1. α-CoV2O6: r2SCAN+U volume 11.2 Å³ per atom [measured: CoV2O6 (C2): volume 11.12 Å³/atom (diffraction)]